When HoCoFeCl₇ in C2 is calculated with r2SCAN+U+rVV10, the average volume per atom is 22.7 Å³/atom.

We ran r²SCAN on Sc2InN2 in Immm and found that its ΔHf is -1.39 eV atom⁻¹.

When CuFeInO₄ in P2₁/m is calculated with r2SCAN+U, the total magnetic moment per atom is 0.00 μB/atom.

We ran HSE on W2MoN6 in P-62m and found that its computed band gap is 1.32 eV.

We ran r²SCAN on Mg₂ZrAu in P3̄m1 and found that its theoretical density is 6.71 g/cc, its formation energy with respect to competing phases is 140 meV atom⁻¹, its E_coh is 3.41 eV atom⁻¹ and its total DOS at the Fermi energy is 0.48 per eV per atom.

When BaSrYBiO₆ in P4₂/n is calculated with r²SCAN, the average volume per atom is 15.4 Å³/atom.

We ran r²SCAN on CaFeC in P4₂/nnm and found that its ΔHf is 0.17 eV atom⁻¹.

When Lu₂RuO₅ in P2₁2₁2₁ is calculated with r²SCAN, the theoretical density is 9.21 g/cc, the formation energy with respect to competing phases is 80 meV atom⁻¹ and the E_coh is 6.44 eV atom⁻¹.

When FePd₃Al₄ in Im3̄m (double counting: fixed, bands: r2scan, kelvin: 600) is calculated with r2SCAN+DMFT at 600 K with a fixed double counting, the share of the density of states projected onto magnetic ions at the poorer gap edge in dynamical mean-field theory (0 if there is no gap or a wide band sets it) is 0.00 %.

When Nb₃N₅ in Cmcm is calculated with r2SCANh, the ΔHf is -1.09 eV atom⁻¹.

We ran r²SCAN on Mn₂CoZn in Fm3̄m and found that its total magnetic moment per atom is 2.15 μB/atom.

When Na₄CdOF₄ in P4₂/m is calculated with GW (G0W0@HSE06), the computed band gap is 4.99 eV.

We ran r²SCAN on Fe4Ge3 in Cmcm and found that its theoretical density is 7.45 g/cc, its formation energy with respect to competing phases is 93 meV atom⁻¹, its E_coh is 4.29 eV atom⁻¹ and its total DOS at the Fermi energy is 0.49 per eV per atom.

When AcCoNi₄ in Cmmm is calculated with r²SCAN, the ΔHf is -0.10 eV atom⁻¹.

We ran r2SCAN+rVV10 on CrSiTeO7 in P1 and found that its theoretical density is 4.37 g/cc, its formation energy with respect to competing phases is 50 meV atom⁻¹ and its E_coh is 5.05 eV atom⁻¹.

We ran r²SCAN on HfFe9Ge4Si2Bi in R3m and found that its total magnetic moment per atom is 0.47 μB/atom.

We ran HSE on Mg2PdO4 in Imma and found that its computed band gap is 2.46 eV.

We ran r2SCAN+U, by a search for non-collinear orders on Cu₁₅Fe₃Sc₁₅GaAlTiO₃₈N in P3 and found that its total magnetic moment allowing for noncollinear order is 0.00 μB per formula unit.

When TiO₂-II in Pbcn is calculated with HSE, the computed direct band gap is 4.25 eV. Experimentally, TiO2 (anatase, I41/amd) has a smallest direct gap of 3.98 eV (experiment quoted from earlier work).

We ran G0W0@r2SCAN on NaNbTe₂ in R3̄m (start: r²SCAN) and found that its Z(EF) from r2SCAN-based G0W0 is 0.60, its quasiparticle band narrowing at the Fermi energy (G₀W₀ on top of r²SCAN) is 5 % and its occupied quasiparticle bandwidth from one-shot GW on r2SCAN is 5.73 eV.

When La₂I₂Br in C2/m is calculated with r2SCAN+D4, the incompressibility is 18 GPa.

When GaGeRuO6 in P42nm is calculated with HSE, the computed direct band gap is 1.78 eV.

We ran r2SCAN+rVV10 on MgScAlS₄ in Pnma (without spin polarization) and found that its computed direct band gap is 2.36 eV.

When Mn₂Fe₂Rh₂AlB₂ in Cmmm is calculated with r²SCAN, the incompressibility is 214 GPa.

When Ru₃Ge₇ in Im3̄m is calculated with r²SCAN, the G-modulus is 31 GPa and the Young's modulus (Y) is 86 GPa.

When LuGa3O6 in Pca21 is calculated with r²SCAN, the theoretical density is 7.12 g/cc, the formation energy with respect to competing phases is 40 meV atom⁻¹ and the E_coh is 5.50 eV atom⁻¹.

We ran r2SCAN+rVV10 on the (011) facet of Cs₁₀MoAs₁₄O₃SI₂ in P1 (remark: perhaps lowered by a distortion) and found that its surface formation energy is 0.22 J/m².

We ran r²SCAN on La₅Ir₃ in R3̄m and found that its theoretical density is 8.57 g/cc, its E_coh is 5.83 eV atom⁻¹ and its total DOS at the Fermi energy is 0.612 per eV per atom.

When InBi in F-43m is calculated with HSE06 with spin-orbit coupling, the HSE06+SOC band gap is 0.00 eV and the signed inversion gap at the HSE06 level (positive if normal, negative if inverted) is -2.14 eV.

When the (001) surface of Ca2TaWO6 in P21/c is calculated with r²SCAN (remark: may be polar), the surface formation energy is 1.44 J/m².

We ran r2SCAN+rVV10 on AuAl₂TiS₅ in Pm and found that its ΔHf is -1.09 eV atom⁻¹.

We ran r2SCAN+rVV10 on Pt₄CuSb₃ in C2 and found that its theoretical density is 12.71 g/cc, its formation energy with respect to competing phases is 90 meV atom⁻¹, its E_coh is 4.91 eV atom⁻¹ and its total DOS at the Fermi energy is 0.40 per eV per atom.